Calculated properties

TaGe2 (Pnma) was studied in HSE06 hybrid DFT, where its electronic DOS in a window of about ±0.4 eV centered on the Fermi energy equals 0.365 states/eV per atom.
Within DFT (PBEsol), K2PbCd2Te4 (C2/m) ([100] axis strained uniaxially by +1%) is found to have a uniaxial stress (tension positive) of 0.391 GPa.
Within r2SCAN meta-GGA, Cd2PbSiSb4 (I-42m) is found to have an enthalpy of formation of 0.03 eV per atom.
Within HSE06+D3(BJ), 1T-HfTe2 ([11-20] axis strained uniaxially by +0.8%) is found to have a calculated electronic band gap of 0.00 eV.
Ta2W3 (R-3m) ([0001] axis strained uniaxially by -4.5%) was studied in r2SCAN meta-GGA, where its volume equals 16.4 Å^3/atom.
Hf2PtNiSi4 (Pm) was studied in r2SCAN meta-GGA, where its electronic DOS in a window of about ±0.2 eV centered on the Fermi energy equals 0.256 states/eV per atom.
Within HSE06+D3(BJ), YCu2Sc2Te2O4 (I4/mmm) (on the lattice of YCu2Bi2Te2O4) is found to have an electronic DOS in a window of about ±0.4 eV centered on the Fermi energy of 0.101 states/eV per atom.
BaCu3O4 (Cmmm) (-2.25% uniaxial strain along [100]) was studied in r2SCAN meta-GGA (remark: doubtful), where its net spin moment equals 0.12 μ_B/atom.
Ni2Cu4Al9 (P-3m1) (under an applied pressure of 5 GPa) was studied in r2SCAN meta-GGA, where its calculated electronic band gap equals 0.00 eV.
Within DFT (PBEsol), NaInSe2 (R-3m) is found to have a minimum optical phonon frequency ω_min at the Γ point (imaginary modes negative) of 93.47 1/cm.
Within revM06, SnHBr3 (P63) is found to have a calculated Eg (direct) of 6.209 eV.
Within HSE12s, CrPt3Se8 (C2/m) is found to have a largest on-site spin moment of 3.177 Bohr magnetons.
Sr3TiFe2O9 (P4/mmm) was studied in HSE06 hybrid DFT, where its largest on-site spin moment equals 3.688 Bohr magnetons.
Al4GaNP4 (Imm2) (+2% uniaxial strain along [001]) was studied in PET-OMat-S (machine-learned potential), where its strain energy equals 2.090 meV atom⁻¹ and its uniaxial stress (tension positive) equals 1.838 GPa.
Within DFT (PBEsol), Ga6P2AsSb3 (P3m1) is found to have a reflectance R at λ = 589 nm of 42.35 %, an index of refraction at 589 nm of 4.580, an optical constant k at λ = 589 nm of 0.800, an index of refraction at 193 nm of 0.923 and an optical constant k at λ = 193 nm of 2.462.
NiWSb2 (P63/mmc) was studied in HSE06 hybrid DFT, where its volume equals 18.4 Å^3/atom.
BiAsSb2S3Te3 (Pm) was studied in rev-vdW-DF2, where its enthalpy of formation equals -0.17 eV per atom.
Mn2Fe3Ni2 (I4mm) (-1% biaxial strain in the (110) plane) was studied in MEAM (force field), where its strain energy equals 1.034 meV atom⁻¹ and its average in-plane stress (tensile positive) equals -1.460 GPa.
Within rSCAN, CTe2 (P-3m1) is found to have an electronic DOS in a window of about ±0.2 eV centered on the Fermi energy of 0.598 states/eV per atom and an average Fermi velocity of 7.047 10⁵ m/s.
Au5Ag4Sn (P3m1) was studied in HISS, where its calculated electronic band gap equals 0.00 eV.
Within PET-MAD-S 1.6 (machine-learned potential), ZrVW (Imma) ([001] axis strained uniaxially by +1.2%) is found to have a strain energy of 1.137 meV atom⁻¹ and a uniaxial stress (tension positive) of 1.764 GPa.
In experiments on TiCrP (P-62m), a = 6.4, c = 3.29 Å (diffraction). TiCrP (P-62m) was studied in r2SCAN meta-GGA, where its length of lattice vector a equals 6.378 Å, its lattice parameter c equals 3.227 Å, its ρ_calc equals 5.734 g/cc and its average nearest-neighbor distance ⟨dNN⟩ equals 2.395 Å.
Bi9Se4S2 (P-1) was studied in r2SCAN+rVV10, where its calculated electronic band gap equals 0.00 eV.
IrNi6Ag (P4/mmm) was studied in r2SCAN meta-GGA, where its net spin moment equals 0.68 μ_B/atom.